Crystal	Space group	Case	Theory	Theoretical band gap Eg [eV]	observed
SrMgZn3	I-4m2	-	GGA-PBEsol	0.0	-
ordered Cd0.8Hg0.2S0.2Te0.8	R3m	-	HISS	1.0	-
Hf3GeO8	Pmmm	-	HSE	3.3	-
SiGe	Amm2	+4.5% shear strain between [100] and [001]	r²SCAN	0.4	Si0.5Ge0.5 (alloy, amorphous): optical gap 1.43 eV (film, hydrogenated a-Si,Ge:H, about 50 at.% Ge, magnetron sputtered, Tauc plot)
Ga3NP2	I-4m2	[001] axis strained uniaxially by -1%	HSE	1.2	-
CsInBr2	R-3m	+2.25% biaxial strain in (0001), no Poisson relaxation	r²SCAN	2.9	-
MgSn2Zn4O7	R3m	-	HSE	0.0	-
Cu2GeS3	Imm2	-1.5% uniaxial strain along [010]	GGA-PBEsol	0.0	unstrained Cu2GeS3 (Cc): band gap 1.59 eV (exciton photoluminescence)
GaAl5As6	C222	using the GaAl5P6 cell parameters	rev-vdW-DF2	1.4	-
LaSc2In2N5	C2/m	on the lattice of YSc2In2N5	GGA-PBEsol	1.3	-
CaMgY4O8	Amm2	-	r²SCAN+D3(BJ)	3.7	-
Cu2Sb-type MnAlGe	P4/nmm	-2% biaxial strain in the (110) plane	HSE12	0.0	unstrained MnAlGe (P4/nmm): band gap 0 eV (metallic, no gap)
CsRbAgSb	Ama2	-	vdW-DF3-opt2	1.2	-
Ga3AlNAs3	Amm2	-	SCAN	0.0	-
Ga7PSb6	I-4m2	-	LDA	0.0	-
CoNiCuAl3	P3m1	(11-20)-plane biaxial strain: +1.6%	r²SCAN+rVV10	0.0	-